Simulation summary

Sc2PAs [P63/mmc], (11-20) surface, 7.5 Å film by DFT (PBEsol) => density of states within about 0.2 eV of the Fermi level 0.125 states/eV per atom
Li2ThAs2 [P-3m1] by SOGGA11 => computed widest gap near the Fermi level 1.025 eV, computed gap between filled and empty levels 1.025 eV
Zr3TiS8 [R-3m], sheet, 2 layers by MS-PBEl => electron affinity 5.44 eV
TiTa3NbC4 [Cm] by r2SCAN meta-GGA => volume 12.1 Å³/atom
Sn2SbTeSe3 [C2] by DFT (PBEsol) => energy of formation -0.26 eV/atom
Cd6S5Se [Cm], neutral sulfur monovacancy (site 4 of 5), 24-atom host supercell, chemical potentials taken from the elemental phases by DFT (PBEsol) (remark: doubtful: it relaxed to a cell whose proportions differ from the given one's by over 8%) => defect formation energy 2.66 eV
(010) NbW4Mo surface [Amm2], d_slab = 9.5 Å by PET-OMat-S (machine-learned potential) => surface energy 3.58 J/m2
(110) α-Fe surface, d_slab = 11.8 Å by HSE06 hybrid DFT => computed band gap 0.00 eV; vs experimental value: bulk Fe (Im-3m): band gap 0 eV (a metal, no gap)